Zr3Ge2SiN8 [Imm2], neutral interstitial silicon, 28 atoms per supercell, pure elements as reference / optB86b-vdW (remark: doubtful: it includes the strain energy of another functional's geometry) / defect formation enthalpy ΔHf -0.90 eV
BaLaPd2Ga2 [P-3m1] / PBEsol / lowest ω_opt(Γ) (< 0 if imaginary) 59.13 1/cm
KBr3 (potassium tribromide) [R-3m], selenium incorporated on the bromine sublattice (2-fold site), on 1 of 24 sublattice sites / r2SCAN / substitution energy E_sub 1.38 eV
Hf2TiMoN2 [Amm2] / r2SCAN / a 3.159 Å / length of lattice vector b 7.483 Å / lattice parameter c 6.964 Å
PdPt2Ni5 [Cmmm] / EAM (force field) / Hill-averaged shear modulus GH 56.43 GPa / Young's modulus E in the Hill approximation 154.7 GPa / highest Γ-point phonon frequency of the simulation cell 272.4 1/cm / Pt3Ni5–Pd3Ni5 mixing energy (Cmmm endmembers as reference) 16.78 meV per atom / VRH Poisson's ratio 0.371 / isotropic aggregate VP 4.507 km s⁻¹
Na8Ca4Ge4ICl23 [P1] / optB86b-vdW / calculated max. energy gap near EF 3.754 eV / calculated energy gap between occupied and unoccupied states 3.754 eV
Cd2HgTe3 [P-4m2], neutral cadmium vacancy (site 2 of 3), cell size N_atoms = 24 / v2-sregTM (remark: doubtful) / calculated max. energy gap near EF 0.571 eV
Ti2VIr3 [P4/mmm] / BEEF-vdW (remark: doubtful: it includes the strain energy of another functional's geometry) / formation energy per atom -0.69 eV per atom
wolframite-type nickel(II) molybdate, iron incorporated on the molybdenum sublattice, on 1 of 4 sublattice sites / r2SCAN+rVV10 (remark: not the ground state) / calculated max. energy gap near EF 0.238 eV / calculated energy gap between occupied and unoccupied states 0.053 eV; vs measured: undoped NiMoO4 (P2/c): band gap 1.7 eV (polycrystal, 295 K, optical reflectance edge)
Ag3P11 [Cm], lead incorporated on the phosphorus sublattice (site 5 of 7), on 1 of 22 sublattice sites / r2SCAN / a 13.30 Å / length of lattice vector b 7.628 Å / lattice parameter c 6.739 Å / mean dopant–neighbour distance over the 4 closest atoms 2.727 Å / change in average atomic volume 2.922 %
Cs2RhF4Cl2 [I4/mmm] / PBEsol / C44 3.81 GPa / maximum spin magnetic moment on a single atom 0.600 Bohr magnetons / VRH Poisson's ratio 0.270 / isotropic aggregate VP 2.132 km s⁻¹ / transverse sound velocity vt of the polycrystalline aggregate 1.196 km s⁻¹ / θD from the mean sound velocity 139.5 K
MnTeMoO6 [P21212], isolated sheet, 1 ML / HSE06 (remark: not the ground state) / calculated bandgap 2.99 eV
Ni6Zn2Ge, (10-10) thin film, approximately 12 Å thick, indexed in the unit cell of the ordered structure / PBEsol / average DOS within approximately ±0.2 eV of the Fermi level 0.854 states/eV per atom
Ru2PtAl3 [Cmmm] / PBEsol / average DOS within approximately ±0.2 eV of the Fermi level 0.283 states/eV per atom / Hill-averaged shear modulus GH 122.7 GPa / Young's modulus E in the Hill approximation 310.1 GPa / VRH Poisson's ratio 0.263 / isotropic aggregate VP 6.218 km s⁻¹ / transverse sound velocity vt of the polycrystalline aggregate 3.524 km s⁻¹
GaAl4N5(0 0 1) [Immm], slab thickness = 7.2 Å / LDA (remark: doubtful: it includes the strain energy of another functional's geometry) / surface energy σ 3.55 J/m²
Ti3Co2Pd2As4 [Pm], neutral palladium vacancy (10-fold site), cell size N_atoms = 33 / HSE06 / average DOS within approximately ±0.4 eV of the Fermi level 0.387 states/eV per atom